- monoclinic AlNbO<sub>4</sub>, +1.5% shear, axes [100] and [010]: HSE (remark: doubtful) hole mass (harmonic mean over directions) 2.825 m_e
- CO<sub>2</sub> in P4<sub>2</sub>/mnm, tetragonal: HSE06+D3 (remark: doubtful: two programs disagree under rev-vdW-DF2) lattice constant c 4.806 Å
- Pd<sub>3</sub>Si in Pm-3m, cubic, same cell size and shape as Ni<sub>3</sub>Si: HSE bulk modulus 769 GPa
- Ni<sub>3</sub>AuSn<sub>2</sub> in P6<sub>3</sub>/mmc, hexagonal, biaxially strained by -0.75% in the (0001) plane: MVS density of states within about 0.4 eV of the Fermi level 0.497 states/eV per atom
- K7In5Sb4O16 in P2: GGA-PBEsol (remark: doubtful) hole mass (harmonic mean over directions) 1.014 m_e
- Zn<sub>2</sub>Cd<sub>2</sub>SSe<sub>2</sub>Te in Amm2, orthorhombic: v2-sregTM computed band gap 0.66 eV
- B2AsP in P-4m2: mBJ mean electron effective mass 0.36 m_e
- Ir<sub>2</sub>Pd<sub>2</sub>CoNi<sub>3</sub>Si<sub>4</sub> in Pmm2, orthorhombic: SevenNet-0 (machine-learned potential) transverse speed of sound in a polycrystal 1.815 km/s, elastic Debye temperature 264.1 K
- C<sub>10</sub>H<sub>4</sub>Br<sub>2</sub>N<sub>4</sub>S<sub>4</sub> in P2<sub>1</sub>/c, monoclinic, 2 GPa: rVV10 volume 13.5 Å³/atom; vs experiment: C10H4Br2N4S4 (P21/c) at ambient pressure: volume 15.41 Å³/atom (296 K, diffraction)
- XeF<sub>4</sub> in I4/m, tetragonal, 4 GPa: HSE06+D3(BJ) mean electron effective mass 1.66 m_e
- Li<sub>2</sub>TcF<sub>6</sub> in P-3m1, trigonal: PET-MAD-S 1.6 (machine-learned potential) volume 16.6 Å³/atom
- InSbSSe<sub>2</sub> in P3m1, trigonal, uniaxial strain ε = +1% along [11-20]: DFT-LDA onset of strong absorption (10 per μm) 1.502 eV, reflectance at 589 nm 43.79 %, refractive index at 589 nm 3.939, extinction coefficient at 589 nm 1.907, refractive index at 193 nm 1.180, extinction coefficient at 193 nm 1.579